Computed values

[AM05] Ca2MgCu4 (space group I4/mcm), Sc at the Mg position, on 1 of 4 sublattice sites (remark: doubtful: it includes the strain energy of another functional's geometry): substitutional energy = -0.12 eV
[DFT-LDA] ZrHf2Se6 (space group P-31m): conduction-band effective mass = 0.44 m_e
[DFT-LDA] vanadium aluminium carbide MAX phase, Cu at the vanadium position, on 1 of 16 sublattice sites: density of electronic states g(E) within roughly 0.4 eV on either side of the Fermi level = 0.563 states/eV per atom
[rVV10] diarsenic tritelluride (space group C2/m): incompressibility = 39 GPa; vs expt.: As2Te3 (R-3m): bulk modulus = 37 GPa (295 K, synchrotron powder XRD in a diamond anvil cell)
[DFT (r2SCAN)] Zr5NbCN5 (space group P4/mmm), Ta at the Nb position, on 1 of 4 sublattice sites: substitutional energy = 0.28 eV
[PET-MAD-S 1.6 (machine-learned potential)] SrAl2H2 (space group P-3m1): formation enthalpy = -0.35 eV/atom
[r2SCAN+SOC] Ba2SnBi2 (space group P4/mbm), (100) surface plane, film thickness 8.4 Å: calculated energy band gap = 0.00 eV
[DFT (PBEsol)] Hf2Zn (space group I4/mmm), (100) surface plane, film thickness 8.0 Å: work function = 3.71 eV